Computed values

At the HSE06@PBE level, a two-dimensional crystal of 1T-stannic selenide (1L) shows an electron affinity of 5.0 eV. When SnSe2 (P-3m1) is measured, the electron affinity is 5.18 eV (n-type).

According to DFT (r2SCAN), the (11-20) surface of MgCdSSe [P3m1] (10.4 Å film) has an electron affinity of 3.7 eV.

According to r²SCAN+D4, α-aluminum(III) oxide (0001) (4.4 Å thick) has an electron affinity of 1.8 eV. Experiment gives Al2O3 (amorphous) an electron affinity of 3 eV.

According to hybrid DFT (HSE06), a two-dimensional crystal of ordered MoS₁.₅Se₀.₅ [P2₁/m] (2 monolayers) has an electron affinity of 4.3 eV.

According to HSE06@PBE, HfSnO₄ (010) [P2₁/m] (6.9 Å thick) has an electron affinity of 3.6 eV.

At the hybrid DFT (HSE06) level, the (11-20) surface of ScAlN2 [R3m] (9.8 Å film) shows an electron affinity of 1.9 eV.

At the DFT-PBE level, ordered GaP₀.₄As₀.₆ (11-20) [R3m] (6.0 Å thick) shows an electron affinity of 4.7 eV.

At the DFT (LDA) level, a sheet of WMo3O12 [Cm] (2 layers) (remark: doubtful) shows an electron affinity of 7.9 eV.

According to HSE06@PBE, a sheet of Ge4SSe3 [Pmc21] (2 layers) (remark: doubtful) has an electron affinity of 3.3 eV.

According to PBE0@PBE, disilicon dinitride oxide (110) [Cmc2₁] (9.4 Å thick) has an electron affinity of 2.2 eV.

At the DFT-PBE level, indium monophosphide (110) (12.5 Å thick) shows an electron affinity of 4.1 eV. Measurements on it find an electron affinity of 4.4 eV ((110) face, derived from the photoelectric threshold).

At the PBE+D3(BJ) level, a two-dimensional crystal of ordered HfS₀.₅Se₁.₅ [C2/m] (3 monolayers) shows an electron affinity of 5.1 eV.

At the PBE0@PBE level, a (101) film of GeO2 (about 7 Å thick, with Se for the outermost O) shows an electron affinity of 4.0 eV.

According to DFT (r2SCAN), ordered Ge₀.₅Si₀.₅O₂ (100) [Cmmm] (12.3 Å thick) has an electron affinity of 4.7 eV.

According to hybrid DFT (HSE06), rock-salt lithium chloride (110) [Fm-3m] (7.2 Å thick) has an electron affinity of 1.4 eV.

At the HSE06@PBE level, a two-dimensional crystal of ordered AlTe₀.₅Se₀.₅ (remark: doubtful) shows an electron affinity of 3.3 eV.